Simulation summary

Task: estimate the r²SCAN+rVV10 result for TaPtS3Se (P3m1, #156).
Answer: volume 20 Å³ per atom

Task: estimate the MACE-MPA-0+D3(BJ) (machine-learned potential) result for m-ZrO2 (-1.5% uniaxial strain along [001]).
Answer: volume 12 Å³ per atom
In the lab, unstrained ZrO2 (P21/c) shows a volume of 11.88 Å³/atom (diffraction).

Q: What does BEEF-vdW give for Li4NpO5 (lithium neptunium oxide) (I4/m, #87)?
A: The volume is 10 Å³ per atom.

Task: estimate the r2SCAN meta-GGA result for Chevrel-phase Mo3Te4.
Answer: volume 26 Å³ per atom
In the lab, it shows a volume of 24.94 Å³/atom (293 K, diffraction).

Task: estimate the HSE06+D3 result for HfSe3 (hafnium selenide) (P21/m, #11).
Answer: volume 24 Å³ per atom

Task: estimate the SCAN+rVV10 result for TiS3 (titanium sulfide) (P21/m, #11).
Answer: volume 18 Å³ per atom
As measured, TiS3 (P21/m) has a volume of 18.12 Å³/atom (293 K, diffraction).

Task: estimate the r2SCAN meta-GGA result for Mn3Al2B2 (Cmmm) (spins ferromagnetic) (remark: doubtful).
Answer: volume 10 Å³ per atom

Task: estimate the DFT (PBEsol) result for CaNi2Pd2In6 intermetallic (Amm2, #38).
Answer: volume 19 Å³ per atom

Q: What does DFT (PBEsol) give for Cs4MgCdSn2 intermetallic (C2/m, #12)?
A: The volume is 45 Å³ per atom.

Q: What does DFT (PBEsol) give for VPSe (Immm) (+2.25% biaxial strain in the (001) plane)?
A: The volume is 15 Å³ per atom.

Q: What does r²SCAN+SOC give for AgInGa5 (P4/mmm) (-2.4% biaxial strain in the (110) plane)?
A: The volume is 20 Å³ per atom.

Q: What does MACE-MPA-0 (machine-learned potential) give for Nb4AlN3 (P63/mmc)?
A: The volume is 13 Å³ per atom.

Task: estimate the r2SCAN meta-GGA result for Mg3Ag4Al intermetallic (I4/mmm, #139).
Answer: volume 17 Å³ per atom

Q: What does SevenNet-l3i5 (machine-learned potential) give for LaRuPtSi2 (lanthanum ruthenium platinum silicide) (P4/nmm, #129)?
A: The volume is 18 Å³ per atom.

Q: What does vdW-DF3-opt2 give for Pb4Cu4TeSSe4 (P-1, #2) (+1.2% biaxial strain in the (100) plane)?
A: The volume is 23 Å³ per atom.

Task: estimate the MACE-MPA-0 (machine-learned potential) result for InGa6Sb5As2 (R3m, #160).
Answer: volume 29 Å³ per atom

Task: estimate the PET-MAD-S 1.6 (machine-learned potential) result for Pd4Cu3Sn intermetallic (I4/mmm, #139).
Answer: volume 14 Å³ per atom

Q: What does optB86b-vdW give for Cr2B3 (Cmcm)?
A: The volume is 8 Å³ per atom.
In the lab, it shows a volume of 8.10 Å³/atom (diffraction).

Q: What does DFT-LDA give for TiMnTe8 (titanium manganese telluride) (P422, #89)?
A: The volume is 28 Å³ per atom.

Task: estimate the SCAN+rVV10 result for NaBrF2 (R-3m, #166) (at 15 GPa).
Answer: volume 14 Å³ per atom

Q: What does DFT (PBEsol) give for Co2NiCu5 (C2/m)?
A: The volume is 11 Å³ per atom.

Q: What does DFT (PBEsol) give for SrO2 (strontium oxide) (I4/mmm, #139) (-1% uniaxial strain along [100])?
A: The volume is 14 Å³ per atom.
In the lab, unstrained SrO2 (I4/mmm) shows a volume of 13.76 Å³/atom (diffraction).

Q: What does MACE-MPA-0 (machine-learned potential) give for ZrNiSi3 (zirconium nickel silicide) (Cmmm, #65) (at 6 GPa)?
A: The volume is 15 Å³ per atom.

Q: What does mBEEF give for La3HfN2 (lanthanum hafnium nitride) (I4/mmm, #139)?
A: The volume is 22 Å³ per atom.